DFT results

r²SCANh predicts that scheelite-type barium tungstate has a polycrystalline shear modulus G of 26.8 GPa, a polycrystalline Young's modulus E of 70.4 GPa, a polycrystalline Poisson's ratio ν of 0.315, a single-crystal elastic constant C11 of 100 GPa, a single-crystal elastic constant C12 of 57.3 GPa and a single-crystal elastic constant C13 of 43.6 GPa.
LAK gives CeCo3B2 (P6/mmm) a spin moment per Ce atom of 0.77 μ_B and a spin moment per Co atom of 1.16 μ_B.
HSEsol gives α-MnMoO4 (C2/m) a cell volume per atom of 14.0 Å3/atom. When it is measured, the volume is 14.23 Å³/atom (diffraction).
MS2 predicts that potassium tetrasilicate (P6$_3$/m) has a cell volume per atom of 12.0 Å3/atom. As measured, it has a volume of 12.00 Å³/atom (diffraction).
PBE gives orthorhombic calcium silicon nitride a formation enthalpy of -1.21 eV per atom.
HSE06 predicts that cesium hydroxide (Cmc2$_1$) has a calculated minimum vertical gap between the valence and conduction bands of 5.28 eV.
PET-OMat (a learned potential that was trained on PBE), at its own relaxed structure and not DFT's gives Sc$_5$Ga$_3$ (P6$_3$/mcm) a formation enthalpy of -0.53 eV per atom. When it is measured, the formation enthalpy is -475 kJ/mol (give or take 0.021, by high-temperature direct synthesis calorimetry).
LAK predicts that ScCo2 (Fd-3m) has a spin moment per Sc atom of 0.46 μ_B and a spin moment per Co atom of 1.92 μ_B.